{"formula": "MoNbCN", "sg": "R3m", "xc": "r2SCAN meta-GGA", "density of states within about 0.2 eV of the Fermi energy [states/eV per atom]": 0.371}
{"formula": "Ga2AlPAs2", "sg": "P3m1", "case": "+1% biaxial strain in the (0001) plane", "xc": "r²SCAN+D3(BJ)-ATM", "lowest zone-centre optic mode frequency (negative when imaginary) [cm-1]": 64.25, "average high-frequency dielectric constant": 9.754}
{"formula": "germanium dioxide", "sg": "No. 141", "xc": "GW (G₀W₀@PBE)", "calculated band gap [eV]": 4.56, "expt.": "GeO2 (rutile, P42/mnm): band gap 4.68 eV (10 K, optical absorption)"}
{"formula": "CaO6SrTi2", "sg": "No. 63", "xc": "DFT (PBE)", "formation energy per atom [eV/atom]": -3.15}
{"formula": "C4HfMoTa2", "sg": "No. 160", "case": "uniaxial strain ε = -3% along [1-100]", "xc": "r2SCAN meta-GGA", "average transverse strain [%]": 0.741}
{"formula": "Zn3GeO4", "sg": "Cm", "case": "at 4 GPa", "xc": "DFT (PBEsol)", "remark": "doubtful", "unit-cell parameter a [Å]": 5.500, "mean nearest-neighbour distance [Å]": 1.929, "shortest O nearest-neighbour distance [Å]": 1.886, "longest O–neighbour distance in the first coordination sphere [Å]": 2.139}
{"formula": "Ge2NiPt", "sg": "No. 26", "case": "ε = -3% along [001], all other strain components zero", "xc": "DFT (PBEsol)", "density of states within about 0.2 eV of the Fermi energy [states/eV per atom]": 0.290, "elastic strain energy [meV/atom]": 11.26, "uniaxial stress (+ tensile, − compressive) [GPa]": -8.322}
{"formula": "AsNa3Se4", "sg": "No. 114", "xc": "DFT (PBEsol)", "conduction-band effective mass [mₑ]": 0.48}
{"formula": "ordered Ta0.25Nb0.75N", "sg": "No. 25", "case": "ε = +3% along [010], all other strain components zero", "xc": "SCAN", "calculated band gap [eV]": 0.56}
{"formula": "Ge3Hf3N8", "sg": "No. 146", "xc": "DFT (PBEsol)", "remark": "doubtful", "formation energy per atom [eV/atom]": -0.70}
{"formula": "BiLaO3", "sg": "No. 161", "case": "uniaxial strain ε = -1% along [0001]", "xc": "DFT (PBEsol)", "mean atomic volume [Å³/atom]": 16.5}
{"formula": "B2FeMn", "sg": "No. 119", "xc": "DFT (PBEsol)", "mean atomic volume [Å³/atom]": 7.9}
{"formula": "Pb5Ge2Si5", "sg": "P3m1", "case": "on the lattice of Sn5Ge2Si5", "xc": "DFT-LDA", "calculated band gap [eV]": 0.00}
{"formula": "BiGa4Sb3", "sg": "No. 115", "xc": "DFT (PBE)", "mean atomic volume [Å³/atom]": 30.8}
{"formula": "AgCo2Ni", "sg": "No. 156", "case": "uniaxial strain ε = -0.5% along [0001]", "xc": "PET-OMat-S (machine-learned potential)", "mean atomic volume [Å³/atom]": 12.7}
{"formula": "klockmannite copper(II) selenide", "case": "P63/mmc before relaxation", "xc": "r2SCAN meta-GGA", "calculated band gap [eV]": 0.00}